- ScIn<sub>2</sub>N<sub>3</sub> (Cmc2<sub>1</sub>, #36): PBE volume 15.5 Å³ per atom
- MoWS<sub>3</sub>Se (P3m1, #156): PBE+D3(BJ) volume 17.9 Å³ per atom
- GaSiTaO<sub>6</sub> (P4<sub>2</sub>nm, #102), at 7.5 GPa: PET-OMAD-S (machine-learned potential) volume 9.5 Å³ per atom
- α-silicon nitride, -1.5% biaxial strain in the (11-20) plane: PET-OMat-S (machine-learned potential) volume 10.5 Å³ per atom; vs expt.: unstrained Si3N4 (P31c): volume 10.49 Å³/atom (diffraction)
- Li<sub>3</sub>Cr<sub>2</sub>Zn<sub>3</sub> (P4mm, #99), +1% biaxial strain in the (001) plane: SevenNet-l3i5 (machine-learned potential) (remark: doubtful: it relaxed to a cell whose proportions differ from the given one's by over 8%) volume 15.3 Å³ per atom
- rutile manganese(II) fluoride: MACE-MPA-0 (machine-learned potential) volume 13.9 Å³ per atom; vs expt.: volume 13.10 Å³/atom (diffraction)
- Cu<sub>2</sub>MgSiO<sub>4</sub> (P-3m1, #164): SevenNet-0 (machine-learned potential) volume 10.9 Å³ per atom
- HfZr2N3 (P2/m), +0.75% biaxial strain in the (001) plane: r2SCAN volume 12.0 Å³ per atom